In experiments on Al0.5Ga0.5N (alloy, P63mc), the electronic permittivity is 4.4 (film, in the basal plane, infrared ellipsometry). Within PBE, GaAlN2 [P3m1] (+2.25% biaxial strain in the (0001) plane) is found to have a frequency of the lowest Γ-point optical mode (negative values denote imaginary frequencies) of 186.6 cm^-1, a relative permittivity εr (electronic contribution, averaged over directions) of 5.290, a directionally averaged long-wavelength refractive index of 2.300 and a double refraction (ne − no) of 0.013.
Within HSE06@PBE, Na₂TaNbO₆ [Fm-3m] is found to have a calculated lowest direct band-gap energy E_dir of 3.798 eV.
Within SevenNet-l3i5 (machine-learned potential), CdHg₄S₅ [Imm2] is found to have a frequency of the lowest Γ-point optical mode (negative values denote imaginary frequencies) of 23.31 cm^-1.
Within r2SCAN, NbTi₃O₈ [P2/m] is found to have a D_calc of 4.673 g/cm³, a mean NN distance of 1.971 angstrom, a lattice constant a of 4.666 angstrom, a lattice constant b of 2.973 angstrom, a lattice parameter c of 9.337 angstrom and a conventional unit cell angle β of 90.53 °.
SnSeTe [P6₃mc] (external pressure of 0.5 GPa) was studied in vdW-DF-C09, where its calculated band gap equals 0.00 eV.
Within LDA, 2H delafossite copper indium oxide ((0001) in-plane biaxial strain of -2.4%) is found to have a strain energy of 9.811 meV/atom and a mean in-plane stress (negative in compression) of -5.130 GPa.
Experiment gives BN (hexagonal, P63/mmc) a band gap of 6.4 eV (approximate). w-boron nitride [P6₃mc] was studied in HSE06, where its calculated band gap equals 6.54 eV.
BaCuMnF₆ [P-31c] was studied in PBE+U, where its formation energy from the elements equals -2.99 eV atom⁻¹.
Within HSE06@PBE, MgZnBr₄ [P2/m] is found to have a calculated band gap of 4.48 eV.
A sheet of ReSeTe was studied in PBE (remark: doubtful), where its workfunction equals 3.53 eV.
ZrGeSi₂O₈ [C2] was studied in MS2 (remark: doubtful: it includes the strain energy of another functional's geometry), where its formation energy from the elements equals -2.52 eV atom⁻¹.
Ga2BP3 [Imm2] (+3% biaxial strain in the (001) plane) was studied in PBEsol, where its direction-averaged hole mass mh (harmonic mean) equals 0.233 m₀, its strain energy equals 16.78 meV/atom and its mean in-plane stress (negative in compression) equals 5.104 GPa.